r2SCAN meta-GGA predicts that PdGaSn (F-43m) has a density of states within about 0.2 eV of the Fermi energy of 0.329 states/eV per atom and an average band velocity magnitude at E_F of 10.86 10⁵ m/s.

HSE06 hybrid DFT predicts that GaHf2N (#160) has an average volume per atom of 15.5 Å3/atom.

r2SCAN meta-GGA predicts that ordered Si0.5Ge0.5 (#24) has a length of lattice vector a of 5.549 Å, a b-axis lattice constant of 5.549 Å, a lattice parameter c of 11.10 Å, a mass density of 3.915 g/cm³ and an avg. NN distance r_NN of 2.383 Å.

As measured, CuAl2 (body-centered tetragonal, I4/mcm) has a resistivity of 8 μΩ cm. DFT (PBEsol) gives CuAl2 (#12) a ρ(300 K) of 6.2 micro-ohm cm.

Measurements on InN (P63mc) find a volume of 15.39 Å³/atom (diffraction). MS-B86bl predicts that rock salt indium nitride (#225) has an average volume per atom of 12.9 Å3/atom.

DFT (PBEsol) gives HRhO2 (#31) (remark: doubtful: it includes the strain energy of another functional's geometry) an enthalpy of formation of -0.82 eV atom⁻¹.

DFT (PBEsol) gives SrCaAuZn (Amm2) a density of states within about 0.2 eV of the Fermi energy of 0.652 states/eV per atom, an average band velocity magnitude at E_F of 4.129 10⁵ m/s, a Voigt–Reuss–Hill shear modulus of 16.02 GPa, a modulus of elasticity (Hill average) of 42.09 GPa, a ħω_p (directional average) of 3.899 eV and a ρ_0λ averaged over transport directions of 18.71 10⁻¹⁶ Ω m².

DFT (PBEsol) predicts that sodium azide (NaN3) (#12) has an average volume per atom of 14.6 Å3/atom.

r2SCAN meta-GGA gives La2CoSn (R3m) (+0.8% biaxial strain in the (11-20) plane) a length of lattice vector a of 4.638 Å, a lattice parameter c of 16.72 Å, a mass density of 7.340 g/cm³, an avg. NN distance r_NN of 2.887 Å, a minimum first-shell distance around La of 3.036 Å and a d_max from La to its first coordination shell of 3.785 Å.

MACE-MPA-0+D3(BJ) (machine-learned potential) gives SrBi2O4 (C2/m) an enthalpy of formation of -1.94 eV atom⁻¹.

DFT-LDA gives RhSrAs (#194) an enthalpy of formation of -0.81 eV atom⁻¹.

HSE06 hybrid DFT gives ordered Mo0.75W0.25C (#8) a density of states within about 0.4 eV of the Fermi energy of 0.380 states/eV per atom, a Voigt–Reuss–Hill shear modulus of 93.05 GPa, a modulus of elasticity (Hill average) of 242.7 GPa, a maximum zone-centre phonon frequency ω_max of the modelled cell of 672.6 cm^-1, a ΔE_mix vs. Cmcm WC and Cmcm MoC of -3.543 meV per atom and a Voigt-Reuss-Hill Poisson ratio ν_VRH of 0.304.

HSE06+D3 gives BaO4Br2 (Ccce) a mass density of 4.336 g/cm³, an avg. NN distance r_NN of 1.866 Å, a length of lattice vector a of 6.375 Å, a b-axis lattice constant of 13.84 Å, a lattice parameter c of 6.273 Å and an avg. NN distance at the Ba site (8 neighbors) of 2.778 Å.

HISS gives Sc2PBi (#194) (under an applied pressure of 0.5 GPa) (remark: without LO-TO splitting) a highest Γ-point phonon frequency of 304 cm^-1.

DFT (PBEsol) gives Pb3SSe2 (#15) a length of lattice vector a of 7.392 Å, a b-axis lattice constant of 12.82 Å, a lattice parameter c of 7.394 Å, a mass density of 8.164 g/cm³, an avg. NN distance r_NN of 2.984 Å and a conventional unit-cell parameter β of 109.5 deg.

DFT-LDA gives SnPtSeS2 (#12) (remark: doubtful) a CBM effective mass of 0.33 m0.

r2SCAN meta-GGA predicts that SnGa2Te (#122) has a mass density of 5.345 g/cm³, an avg. NN distance r_NN of 2.658 Å, a length of lattice vector a of 6.194 Å, a lattice parameter c of 12.49 Å and an avg. NN distance at the Ga site (4 neighbors) of 2.691 Å.

r²SCAN0 gives IrPTe (#29) (fixed IrAsTe cell) a calculated smallest direct gap of 2.855 eV.

B1WC predicts that InAl5AsSb5 (P3m1) (at 1.5 GPa) has a calculated smallest direct gap of 1.418 eV.

DFT (PBEsol) gives ordered HgSe0.6Te0.4 (#44) (remark: without LO-TO splitting) a highest Γ-point phonon frequency of 169 cm^-1.

DFT (PBEsol) predicts that In5Al2As4Bi3 (#160) (fixed In5Al2As4Sb3 cell) has a density of states within about 0.4 eV of the Fermi energy of 0.102 states/eV per atom.

r2SCAN meta-GGA gives Ba2HgTe2F2 (P-4m2) a frequency of the lowest Γ-point optical mode (negative values denote imaginary frequencies) of 38.00 cm^-1.

Measurements on AlN (P63mc) find a shear modulus of 131 GPa. Measurements on AlN (hexagonal, P63mc) find a Young's modulus of 350 GPa (ceramic) and a Poisson's ratio of 0.25 (ceramic). PET-OMAD-S (machine-learned potential) predicts that B1 aluminum nitride has a Voigt–Reuss–Hill shear modulus of 222.2 GPa, a modulus of elasticity (Hill average) of 515.2 GPa, a C11 of 441.1 GPa, a C12 of 157.6 GPa, a C44 of 300.2 GPa and a Voigt-Reuss-Hill Poisson ratio ν_VRH of 0.159.

OFR2 gives Zn5Cd2BeSe8 (#160) (remark: doubtful: it includes the strain energy of another functional's geometry) an enthalpy of formation of -0.70 eV atom⁻¹.